(001)-oriented niobium metal surface, 11.4 Å film | PBE | density of states within about 0.2 eV of the Fermi level 1.189 states/eV per atom
La3LuN4 [Pm-3m] | PET-OMat-S+D3(BJ) (machine-learned potential) | elastic Debye temperature 407.8 K
C [R-3m] | rev-vdW-DF2 (remark: without LO-TO splitting) | top optical phonon 1568 cm-1; vs experimental value: C (diamond, Fd-3m): highest zone-centre phonon 1332 cm⁻¹ (single crystal, T2g, Raman)
(001)-oriented C54 titanium disilicide surface, 4.3 Å film | r2SCAN | density of states within about 0.2 eV of the Fermi level 0.677 states/eV per atom
Ga2SeTe, neutral Se-on-Te antisite in a sheet, 36-atom cell | HSE06 (remark: doubtful) | ionization energy 5.99 eV
C2NTaZr2 [I4/mmm] | r2SCAN | energy of formation -1.14 eV/atom
(100)-oriented GeSi surface [Iba2], 10.2 Å film, hydrogen-capped | PET-OMat-S (machine-learned potential) | surface energy relative to the bulk and H2 molecules 0.126 J/m²
AlC2Ga3O2 [Pm] | PBE+D3(BJ) | density of states within about 0.4 eV of the Fermi level 0.115 states/eV per atom | energy of mixing from Ga2CO and Al2CO in the R3m structure -31.84 meV/atom
As2C2Te, freestanding sheet | PBEsol | work function 4.69 eV
AlO6ScY2 [R-3] | vdW-DF-C09 | volume 11.2 Å³/atom
CHf3N3Ti [P4mm] | PBE | lowest optical phonon at the zone centre (negative if imaginary) 105.1 cm⁻¹
GeSi3 [P3m1], (11-20) surface, 5.8 Å film, hydrogen-capped | LDA | ionization energy 5.27 eV
Ni3Sn2Bi2 [C2/m] | PET-OMat-S (machine-learned potential) | lowest optical phonon at the zone centre (negative if imaginary) 69.88 cm⁻¹
(100)-oriented Pb5S4Se surface [C2/m], 6.2 Å film | PBE | electron affinity 3.94 eV
LuN [Fm-3m], (110) surface, 10.1 Å film | rev-vdW-DF2 | ionization energy 3.36 eV
Pb2SSe [R-3m] | PBEsol | lattice constant a 4.238 Å | lattice constant c 20.75 Å | density 8.109 g/cm³ | mean distance to the nearest neighbour 2.977 Å | shortest distance between two atoms 2.958 Å
tetradymite-type Bi2Se2Te | LDA (VWN) | theoretical smallest direct gap 0.429 eV; vs experimental value: Bi2Se2Te (alloy, R-3m): band gap 0.25 eV (ARPES at 10-80 K)
Al2CuRu [P4/mmm], Cd dopant on an Al site, 1 in 16 | PET-OMat-S (machine-learned potential) | substitution energy 1.73 eV
Nb3MoCN2 [I4mm], neutral N-on-C antisite, 35-atom cell | LDA | density of states within about 0.4 eV of the Fermi level 0.469 states/eV per atom
Zn3CdTe4 [P63mc] | PBE (remark: doubtful: it includes the strain energy of another functional's geometry) | energy of mixing from CdTe and ZnTe in the P63mc structure 3.945 meV/atom
S3SeTl3V [R3m] | GW (G0W0 from PBE) | theoretical band gap 2.65 eV
GaInP2 [P3m1], neutral In vacancy, 36-atom cell, from the pure elements | r²SCAN+D3(BJ) (remark: doubtful: it includes the strain energy of another functional's geometry) | defect formation energy 4.46 eV
ZnGeN2 [P3m1], (11-20) surface, 4.8 Å film | PET-MAD-S 1.6 (machine-learned potential) | surface energy 1.45 J/m2
AsB4N3 [Pmm2] | PBE | density of states within about 0.4 eV of the Fermi level 0.024 states/eV per atom